DFT results

Q: What does DFT (r2SCAN) give for Ba2LaSbO6 (P4/mmm)?
A: The V/N is 16.8 Å³ per atom.

Q: What does optB86b-vdW give for C8H32N4O16P4 (I-4) (at 4 GPa) (remark: doubtful)?
A: The harmonic mean of the directional hole effective masses is 5.678 m0.

Task: estimate the r²SCAN+D3(BJ) result for Li3PSe4 (Pmn21) (-2.4% biaxial strain in the (010) plane, other dimensions held) (remark: doubtful).
Answer: me* 0.86 m0

Q: What does DFT (PBEsol) give for a freestanding sheet of ordered SnSe0.5Te0.5?
A: The harmonic mean of the directional hole effective masses is 0.085 m0.

Q: What does r²SCAN+D3(BJ) give for HfW2Se8 (P-3m1)?
A: The formation enthalpy is -0.33 eV/atom.

Q: What does MACE-MPA-0 (machine-learned potential) give for TiMn2Ga (P4/mmm) (remark: without LO-TO splitting)?
A: The top zone-centre optical mode is 245 cm⁻¹.

Q: What does EAM (force field) give for Co4Ni3Cu (P2/m) (+2% uniaxial strain along [010])?
A: The V/N is 11.2 Å³ per atom.

Task: estimate the GAM result for TiGe3 (Cmcm).
Answer: density of states within about 0.2 eV of the Fermi energy 0.470 states/eV per atom

Q: What does hybrid DFT (HSE06) give for Cd2NiO3 (P-3m1) (spins parallel)?
A: The total magnetic moment per atom is 0.33 Bohr magnetons per atom.

Q: What does WC give for kotulskite (palladium monotelluride) (P6_3/mmc) (+1.5% shear strain between [1-100] and [0001])?
A: The density of states within about 0.2 eV of the Fermi energy is 0.492 states/eV per atom and the mean Fermi velocity ⟨vF⟩ is 5.830 10⁵ m/s.

Task: estimate the hybrid DFT (HSE06) result for ordered W0.75Mo0.25O3 (I4mm).
Answer: threshold energy for strong absorption (10 per micrometer) 2.658 eV, optical reflectivity at a wavelength of 589 nm 17.84 %, real part of the complex refractive index at 589 nm 2.462, real part of the complex refractive index at 193 nm 2.086 and Im(ñ) at 193 nm 1.351

Task: estimate the DFT (PBEsol) result for FeCo8 (I4/mmm) (+1% uniaxial strain along [110]).
Answer: density of states within about 0.2 eV of the Fermi energy 1.048 states/eV per atom, spin polarization near EF -69.03 %, highest spin magnetic moment among all atomic sites 2.580 μB, energy difference ΔE with respect to the unstrained lattice 0.672 meV per atom and axial stress under uniaxial loading (tensile positive) 1.899 GPa

Q: What does PET-MAD-S 1.6 (machine-learned potential) give for Hf3Ta2N5 (C2/m)?
A: The V/N is 11.3 Å³ per atom.

Task: estimate the DFT (PBEsol) result for PbCd2ZnSe4 (Cm) (+1.6% biaxial strain in the (010) plane) (remark: doubtful: the gap is so narrow that the bands may be crossed or inverted).
Answer: theoretical energy band gap 0.13 eV

Task: estimate the DFT (r2SCAN) result for RhNiCu3Al5 (P4mm) (-2% biaxial strain in the (100) plane).
Answer: V/N 12.6 Å³ per atom

Q: What does DFT (r2SCAN) give for KS (dipotassium disulfide) (P-62m)?
A: The lattice parameter a is 8.510 angstrom, the c-axis length is 5.839 angstrom, the density ρ is 1.936 g/cc, the average nearest-neighbor distance is 2.655 angstrom and the minimum distance from K to any other atom is 3.141 angstrom.
In the lab, it shows a = 8.49, c = 5.84 Å (X-ray rotation and powder photographs) and a density of 1.89 g/cm³ (Na2O2 type, sample heated to 320 C under N2).